Simulation summary

Task: estimate the GGA-PBEsol result for Sr2GeMnO6 [P-3m1, #164] (remark: not the ground state).
Answer: lattice constant a 5.437 Å, lattice constant c 4.829 Å, density 5.357 g/cm³, mean distance to the nearest neighbour 2.062 Å, shortest distance from Mn to its first shell of neighbours 1.895 Å and longest distance from Mn to its first shell of neighbours 1.895 Å

Q: What does GGA-PBE give for In2GaAlAs4 [Pmm2, #25] (at the lattice parameters of In2GaAlSb4)?
A: The shear modulus (Hill average) is 21.74 GPa, the Young's modulus (Hill average) is 43.53 GPa, the Poisson's ratio (Hill average) is 0.001, the longitudinal speed of sound in a polycrystal is 3.336 km/s, the transverse speed of sound in a polycrystal is 2.358 km/s and the elastic Debye temperature is 236.8 K.

Task: estimate the LDA result for Ga2BiBr [P-6m2] (remark: doubtful: it includes the strain energy of another functional's geometry).
Answer: formation energy -0.16 eV per atom

Q: What does PET-OMAD-S (machine-learned potential) give for MgCd7Se3Te5 [Cm, #8] (uniaxially strained by +1% along [010])?
A: The energy relative to the unstrained cell is 0.367 meV/atom and the uniaxial stress, positive in tension is 0.365 GPa.

Q: What does GGA-PBE give for LaPb2NbO6 [P4/mmm, #123]?
A: The volume is 16.6 Å³ per atom.

Q: What does MACE-MPA-0 (machine-learned potential) give for a sheet of NbTe2?
A: The formation energy is -0.48 eV per atom.

Q: What does LDA give for ScAl3O6 [R3, #146] (remark: doubtful: it includes the strain energy of another functional's geometry)?
A: The formation energy is -3.49 eV per atom.

Q: What does TPSS give for MgLaAlO4 [I4mm]?
A: The mean electron effective mass is 0.35 electron masses.

Task: estimate the PW91 result for CsInOS [Pmm2, #25].
Answer: hole mass (harmonic mean over directions) 1.206 m_e

Q: What does GGA-PBEsol give for Sr2TiNbO6 [P4/mmm, #123]?
A: The volume is 12.4 Å³ per atom.

Task: estimate the LDA result for CuHgSBr [Pmma, #51] (ε_biax = +2% in the (100) plane).
Answer: energy relative to the unstrained cell 2.878 meV/atom and mean in-plane stress, positive in tension 1.019 GPa

Task: estimate the GGA-PBEsol result for GeCuPF [P4/mmm] (on the lattice of SnCuPF).
Answer: bulk modulus 43 GPa

Q: What does PET-OMat-S (machine-learned potential) give for Sn3GeTe4 [R3m, #160] (ε_biax = -2.4% in the (10-10) plane)?
A: The energy relative to the unstrained cell is 5.075 meV/atom and the mean in-plane stress, positive in tension is -1.006 GPa.

Q: What does HSE06@PBE give for Cd2SSe [P3m1, #156]?
A: The calculated smallest direct gap is 1.582 eV.

Task: estimate the LDA result for a two-dimensional crystal of Bi2Se2Te (isotropic in-plane strain of -0.8%).
Answer: energy relative to the unstrained cell 1.048 meV/atom and mean in-plane stress, positive in tension -0.672 N/m

Q: What does PBE0@PBE give for GeSi3O8 [Cmmm, #65] (ε_biax = +1.6% in the (001) plane)?
A: The calculated band gap is 6.49 eV.

Q: What does HSE06 give for half-Heusler YNiBi?
A: The calculated band gap is 0.33 eV.

Task: estimate the r²SCAN result for a two-dimensional crystal of hafnium dibromide (remark: doubtful).
Answer: hole mass (harmonic mean over directions) 0.767 m_e

Task: estimate the GGA-PBE result for MgS2 [P63/mmc, #194].
Answer: density 2.344 g/cm³, mean distance to the nearest neighbour 2.271 Å, lattice constant a 3.973 Å, lattice constant c 9.164 Å and shortest distance from Mg to another atom 2.607 Å

Q: What does MACE-MPA-0 (machine-learned potential) give for Au4Zn [R-3m, #166] (ε_biax = -1.2% in the (0001) plane)?
A: The energy relative to the unstrained cell is 1.882 meV/atom and the mean in-plane stress, positive in tension is -1.474 GPa.

Q: What does AM05 give for ScTaB2 [Pmn21, #31] (uniaxially strained by -0.75% along [010])?
A: The density of states within about 0.2 eV of the Fermi level is 0.509 states/eV per atom.

Task: estimate the GGA-PBE result for LaCuHf2O6 [P4/mmm, #123].
Answer: lowest optical phonon at the zone centre (negative if imaginary) -137.0 cm⁻¹

Task: estimate the PBE+U result for MgGd2Co6Ni3 [R3m].
Answer: formation energy -0.17 eV per atom

Task: estimate the r²SCAN result for CdHgZnS3 [Cm].
Answer: calculated smallest direct gap 1.087 eV

Q: What does GGA-PBE give for tetragonal CuMnAs [P4/nmm] (-3% biaxial strain in the (001) plane)?
A: The volume is 14.0 Å³ per atom.

Task: estimate the GGA-PBEsol result for Hf3TiN4 [P21/m, #11] (ε_biax = +2.4% in the (100) plane).
Answer: volume 11.2 Å³ per atom

In experiments on unstrained InSb (F-43m), the volume is 34.12 Å³/atom (diffraction).
Task: estimate the MACE-MPA-0 (machine-learned potential) result for InSb-IV [Cmcm] (-0.8% uniaxial strain along [001]) (remark: doubtful: it relaxed to a cell whose proportions differ from the given one's by over 8%).
Answer: volume 29.2 Å³ per atom

Task: estimate the GGA-PBE result for CoNiB [Ima2] (-1.5% biaxial strain in the (001) plane).
Answer: lattice constant a 4.146 Å, lattice constant b 4.899 Å, lattice constant c 5.054 Å, density 8.311 g/cm³, mean distance to the nearest neighbour 2.101 Å and shortest distance from Ni to its first shell of neighbours 2.112 Å

Task: estimate the LAK result for Nb3CS2 [P-3m1, #164] (at p = 3 GPa).
Answer: density of states within about 0.4 eV of the Fermi level 0.623 states/eV per atom

Task: estimate the PBE+D3(BJ) result for GaBAsSb [R3m, #160].
Answer: lowest optical phonon at the zone centre (negative if imaginary) 64.63 cm⁻¹

Q: What does r²SCAN give for Pt3Ge [Pm-3m, #221] (at the lattice parameters of Pt3Sn)?
A: The bulk modulus is 154 GPa.

Task: estimate the HSE06@PBE result for Li4ClI3 [P3m1, #156].
Answer: calculated band gap 5.29 eV